{"compound": "NbBSi2", "space_group": "R3m", "system": "(11-20)-oriented surface, 4.7-Å-thick slab", "method": "DFT (PBE)", "density of states within about 0.2 eV of the Fermi energy [states/eV per atom]": 0.481}
{"compound": "ordered W0.5Mo0.5Si2", "space_group": "Cmmm", "system": "(010)-oriented surface, 11.7-Å-thick slab", "method": "DFT-LDA", "work function Φ [eV]": 4.67}
{"compound": "Sb8TeSe4S7", "space_group": "Pm", "method": "PBE+D3(BJ)", "theoretical density [g/cc]": 5.413, "average nearest-neighbor distance [angstrom]": 2.598, "cell length a [angstrom]": 11.06, "cell parameter along the b axis [angstrom]": 3.916, "unit cell dimension c [angstrom]": 11.63, "cell angle beta (conventional cell) [°]": 90.08}
{"compound": "GaLiGe", "space_group": "P63mc", "system": "(11-20)-oriented surface, 8.4-Å-thick slab", "method": "DFT (PBEsol)", "average nearest-neighbor distance [angstrom]": 2.562, "slab thickness between the outermost nuclei [angstrom]": 6.531, "separation of the closest pair of atoms [angstrom]": 2.467}
{"compound": "Si2GeN4", "space_group": "Fd-3m", "method": "DFT (PBE)", "theoretical density [g/cc]": 4.879, "average nearest-neighbor distance [angstrom]": 1.888, "cell length a [angstrom]": 7.954, "mean Si–neighbor distance (4 nearest neighbors) [angstrom]": 1.900, "mean Ge–neighbor distance (4 nearest neighbors) [angstrom]": 1.884}
{"compound": "wurtzite BP", "space_group": "P63mc", "system": "(10-10)-oriented surface, 13.8-Å-thick slab", "method": "rSCAN", "ionisation energy [eV]": 5.14}
{"compound": "ordered Sn0.75Si0.25C", "space_group": "P3m1", "method": "DFT-LDA", "volume [Å3/atom]": 14.3}
{"compound": "GaInSc2Mg2C4", "space_group": "I-42m", "method": "DFT (PBEsol)", "volume [Å3/atom]": 15.1}
{"compound": "Ru2Ir5Co5", "space_group": "P3m1", "system": "Pt substituting for Ir (site 1 of 5), 20% Pt", "method": "r2SCAN meta-GGA", "density of states within about 0.4 eV of the Fermi energy [states/eV per atom]": 0.944, "degree of spin polarisation around E_F [%]": -8.97, "total magnetic moment per cell [μB]": 10.69, "largest local magnetic moment (spin contribution) [μB]": 2.101}
{"compound": "Al4Y3LaO12", "space_group": "Im-3m", "method": "DFT-LDA", "hole eff. mass (directional harmonic avg.) [m_e]": 0.780}
{"compound": "SnTiSe4", "space_group": "Imma", "system": "(110)-oriented surface, 8.0-Å-thick slab", "method": "DFT (PBE)", "ionisation energy [eV]": 5.78}
{"compound": "LuAlO3", "space_group": "R3c", "method": "MACE-MPA-0 (machine-learned potential)", "formation energy from the elements [eV per atom]": -3.47}
{"compound": "cubic Laves phase Co2Ti", "method": "DFT (PBEsol)", "density of states within about 0.4 eV of the Fermi energy [states/eV per atom]": 1.388}
{"compound": "Ga2O3", "system": "(100) film, about 12 Å thick, with In for the outermost Ga", "method": "HSE06 hybrid DFT", "calculated band gap [eV]": 3.56}
{"compound": "zinc-blende InP", "space_group": "F-43m", "system": "(110) surface, 10.4 Å film", "method": "DFT (PBEsol)", "ionisation energy [eV]": 5.18, "observed": "ionisation energy 5.85 eV ((110) face, photoemission)"}
{"compound": "Al6Ag", "space_group": "R-3", "system": "(11-20)-oriented surface, 7.5-Å-thick slab", "method": "DFT-LDA", "work function Φ [eV]": 4.31}